First-principles data

AgCu (space group P4/mmm) | AM05 | density of states within about 0.2 eV of the Fermi level 0.288 states/eV per atom
Sr2IrPt3In4 (space group P-4m2), external pressure of 1.5 GPa | optB88-vdW | density of states within about 0.2 eV of the Fermi level 0.485 states/eV per atom
trimanganese silicide (space group Pm-3n), external pressure of 2 GPa | DFT (LDA) | density of states within about 0.2 eV of the Fermi level 1.485 states/eV per atom | spin polarisation near the Fermi level 26.32 % | largest spin moment on one atom 0.405 μB [measured: Mn3Si (DO3, Fm-3m) at ambient pressure: ordered moment = 1.7 μB (for Mn, B site, neutron diffraction)]
La2Mo2C3 (space group C2/m), +3% biaxial strain in the (100) plane | DFT-PBEsol (remark: doubtful: the average over energy may be far from the value at the Fermi level itself, and can even change the other way) | density of states within about 0.2 eV of the Fermi level 0.412 states/eV per atom
Ti3NbC2N2 (space group R3m), under uniaxial strain of -4.5% in the [11-20] direction | rev-vdW-DF2 | density of states within about 0.2 eV of the Fermi level 0.372 states/eV per atom
beta-ZrSi (space group Cmcm) | r2SCAN+D3(BJ) | density of states within about 0.2 eV of the Fermi level 0.252 states/eV per atom | mean Fermi velocity 5.167 10⁵ m/s
Sr2RhCoSi2 (space group P-4m2), +3.6% biaxial strain in the (001) plane, other dimensions held | DFT-r2SCAN | density of states within about 0.2 eV of the Fermi level 0.633 states/eV per atom | mean in-plane stress, positive in tension 5.125 GPa
Ga3AlN3Sb (space group Pm) | optPBE-vdW | density of states within about 0.2 eV of the Fermi level 0.180 states/eV per atom
Mg3Rh4Ga (space group P4/mmm) | DFT (LDA) (remark: doubtful) | density of states within about 0.2 eV of the Fermi level 0.468 states/eV per atom
Ga3AlAsBi3 (space group Pmm2) | rSCAN | density of states within about 0.2 eV of the Fermi level 0.032 states/eV per atom
La2NiO4 (space group I4/mmm), +5.4% shear deformation between [100] and [001] | BEEF-vdW (remark: not the ground state) | density of states within about 0.2 eV of the Fermi level 0.290 states/eV per atom | spin polarisation near the Fermi level -59.45 % | largest spin moment on one atom 1.016 μB | energy relative to the unstrained cell 7.347 meV/atom [measured: unstrained La2NiO4 (P42/ncm): ordered moment = 1.7 μB (for Ni, roughly)]
RuNi3Pt2 (space group P3m1) | BLYP | density of states within about 0.2 eV of the Fermi level 1.508 states/eV per atom | spin polarisation near the Fermi level -42.92 % | largest spin moment on one atom 0.715 μB
Y4Ir3Au (space group P4/mmm), external pressure of 3 GPa | r2SCAN-L (remark: doubtful) | density of states within about 0.2 eV of the Fermi level 0.442 states/eV per atom
hydrogen chloride (space group Pm-3m), external pressure of 1.5 GPa | rSCAN | density of states within about 0.2 eV of the Fermi level 0.833 states/eV per atom | mean Fermi velocity 4.150 10⁵ m/s
Sr2Pd4ZnSi3 (space group P-4m2) | HSE12s | density of states within about 0.2 eV of the Fermi level 0.421 states/eV per atom
HfZrTiTe6 (space group Cm), under uniaxial strain of +1% in the [010] direction | DFT (LDA) | density of states within about 0.2 eV of the Fermi level 0.362 states/eV per atom